## Al₃₂AsN₃₁ in P4̄3m
r²SCAN results
incompressibility: 202 GPa

## Ho₃SbO₇ in Cmcm
r²SCAN results
heat of formation: -3.29 eV per atom

## CoMn₃Nb₂ in P6₃/mmc
r²SCAN results
elongation of the equilibrium crystal habit: 1.08
flatness of the equilibrium crystal habit: 1
relative area of the most exposed facet family in the Wulff construction: 33 %
⟨γ⟩_Wulff: 2.40 J m-2
formation energy of a 5 nm nanoparticle: 0.176 eV per atom
sphericity of the equilibrium crystal shape: 0.97

## Li₂GeN₂ in P2₁/c
r²SCAN results
V/N: 10.0 Å³ per atom

## Ga₇Ca₆O₁₆ in I4̄3d
r²SCAN results
shear modulus μ: 41 GPa
modulus of elasticity: 108 GPa

## ScCrO3 in R3c
r²SCAN results
incompressibility: 205 GPa

## cadmium orthoarsenate (Cd₃(AsO₄)₂) in P2₁/c
r2SCAN+rVV10 results
V/N: 13.8 Å³ per atom
observed: volume 13.91 Å³/atom (diffraction)

## HoMoO4Br in C2/m
HSE results
remark: 4f levels left out
calculated direct gap E_g^dir: 2.91 eV
calculated E_gap with SO coupling: 2.50 eV

## Ag4Sn3Se8 in P4132, (110) surface
r2SCAN+rVV10 results
specific surface energy: 0.55 J m-2

## InHgCuTe₃ in Cm
r2SCAN+rVV10 results
incompressibility: 48 GPa

## ZnRh₃Mg₄ in I4/mmm
r²SCAN results
remark: −0.93 eV on another face
E_ads(H) from r2SCAN: -0.43 eV

## 3R-copper aluminum dioxide, Ni interstitial defect
the study of a defect (r2SCAN, against HSE06's band edges) results
energy of formation of the defect with the Fermi energy at the gap centre, in the growth limit that favours it: 4.75 eV
interstitial formation energy at mid-gap (elemental reference): 4.09 eV

## CdHgTeS in Pna2₁
G0W0 with spin-orbit coupling results
calculated energy gap: 1.00 eV

## rhombohedral elemental antimony(0001) surface in R3̄m
r2SCAN+rVV10 results
E_vac − E_F: 4.29 eV
observed: Sb (R-3m): work function 4.7 eV

## CdI2-type hafnium(IV) telluride
r2SCAN+D4 results
elongation of the equilibrium crystal habit: 1
flatness of the equilibrium crystal habit: 4.13
relative area of the most exposed facet family in the Wulff construction: 62 %
⟨γ⟩_Wulff: 0.27 J m-2
formation energy of a 5 nm nanoparticle: -0.897 eV per atom
sphericity of the equilibrium crystal shape: 0.68

## Ga₄Ca in I4/mmm
r2SCAN+rVV10 results
volumetric mass density: 5.41 g cm⁻³
decomposition energy (negative if stable): -28 meV atom⁻¹
cohesive energy E_c: 3.30 eV per atom
D(E_F): 0.15 per eV per atom

## HfSc₄N₅ in Immm
r²SCAN results
incompressibility: 226 GPa

## LaYO₄ in P2₁/m
HSE results
calculated energy gap: 4.24 eV

## IrMoTi₂(211) surface in Fm3̄m
r²SCAN results
E_vac − E_F: 3.93 eV

## GaIr₅Sc₂B₂(100) surface in P4/mbm
r²SCAN results
specific surface energy: 2.59 J m-2

## TcSi23O48 in P1
r²SCAN results
heat of formation: -2.90 eV per atom

## Zn₃Pt₂Gd in P6/mmm, neutral Zn vacancy
r²SCAN results
M_tot(with vacancy) − M_tot(pristine): 0.03 μB

## Nb₆Mg₃O₁₁ in P3̄m1
G0W0 with spin-orbit coupling results
calculated energy gap: 1.17 eV

## HgCu₇Sr₈F₃₂ in Immm
r2SCAN+U results
volumetric mass density: 4.70 g cm⁻³
decomposition energy (negative if stable): 9 meV atom⁻¹

## W₁₂Sc₇FeO₄₈ in P1
r²SCAN results
V/N: 18.1 Å³ per atom

## Ru₁₆FeCa₇O₄₈(101̄1) surface in P3̄1m
r²SCAN results
specific surface energy: 0.92 J m-2

## Ga2Te3 in Cc
HSE results
calculated direct gap E_g^dir: 1.58 eV

## SnCdAg₂Se₃S in Cm
HSE results
calculated energy gap: 0.81 eV

## CdI2-type silicon(IV) sulfide(0001) surface
r²SCAN results
E_ads(H) from r2SCAN: 1.39 eV

## Pt₈Nb(110) surface in I4/mmm
r²SCAN results
E_vac − E_F: 5.36 eV

## Zr₂PI₂ in P3̄m1
r2SCAN+D4 results
shear modulus μ: 21 GPa
modulus of elasticity: 53 GPa

## CuNi₄La in P6̄m2
r²SCAN results
V/N: 14.2 Å³ per atom